Simulation summary

1. SbInSe2Te, two-dimensional (2D) nanosheet: GGA-PBEsol (remark: doubtful: it includes the strain energy of another functional's geometry) ΔEf -0.25 eV per atom
2. InGaSb2 in P3m1, -2% biaxial strain in the (0001) plane: SevenNet-0 (machine-learned potential) volume per atom 32.5 A^3/atom
3. HfTa2C3 in C2/m, -1.5% uniaxial strain along [010]: GGA-PBE calculated band gap 0.00 eV
4. orthorhombic SiS2 in Ibam, -0.75% uniaxial strain along [010]: PET-MAD-S 1.6+D3(BJ) (machine-learned potential) volume per atom 24.6 A^3/atom; vs experiment: unstrained SiS2 (Ibam): volume 24.65 Å³/atom (diffraction)
5. tetragonal Au2PbSnTe4 in I-4: MS2 (remark: doubtful) electronic density of states near the Fermi level (within about 0.2 eV) 0.212 states/eV per atom
6. VW3S7Se in P3m1, on the lattice of NbW3S7Se: revTPSS total magnetic moment per atom 0.07 Bohr magnetons per atom
7. TiGeSi in P2, at 8 GPa: GGA-PBE distance from Si to its farthest first-shell neighbor 3.232 angstrom, ΔV/V0 -5.529 %
8. trigonal Pb2HgS3 in P-3m1: GGA-PBE (remark: doubtful: the gap is so narrow that the bands may be inverted) directional harmonic mean hole mass ⟨1/mh*⟩⁻¹ 0.339 m0